DFT results

DFT (LDA) gives MoNbAs4 [No. 1] a calculated band gap of 0.00 eV.
DFT-PBE predicts that Hf5ZrNi3Pt3Ge6 [Pmm2] has a calculated band gap of 0.40 eV.
DFT (LDA) predicts that the (001) face of Sn2AgLi2 [No. 141] (19.8 Å film) has a calculated band gap of 0.00 eV.
DFT (LDA) predicts that the (010) face of NiPdSi2 [No. 26] (17.5 Å film) has a calculated band gap of 0.00 eV.
HSE06@PBE gives the (0001) face of corundum-type indium sesquioxide [No. 167] (7.3 Å film) a calculated band gap of 3.03 eV. Experimentally, bulk In2O3 (rhombohedral (corundum-type), from the matched diffraction card and hexagonal indexing, R-3c) has an optical gap of 3.08 eV (powder, UV-visible absorption).
HSE06@PBE predicts that the (11-20) surface of GaAlN2 [R3m] (9.5 Å film) has a calculated band gap of 3.19 eV.
DFT-PBE predicts that GaLiCs2HF5 [No. 8] has a calculated band gap of 5.54 eV.
DFT (r2SCAN) gives the (010) face of GaScY2N4 [No. 8] (4.9 Å film) a calculated band gap of 0.00 eV.
HSE06@PBE gives a sheet of 1T-HfS2 [P-3m1] (1 layer) a calculated band gap of 2.13 eV. When bulk HfS2 (1T octahedral layered, P-3m1) is measured, the band gap is 1.96 eV.
DFT (LDA) gives the (001) surface of CoAs [Pnma] (8.8 Å film) a calculated band gap of 0.00 eV. When bulk CoAs (Pnma) is measured, the band gap is 0 eV (a metal, no gap).
DFT-PBEsol gives the (11-20) surface of KSbO3 [R-3] (5.5 Å film) a calculated band gap of 2.35 eV.
DFT (LDA) gives Zr2BC2 [No. 69] a calculated band gap of 0.00 eV.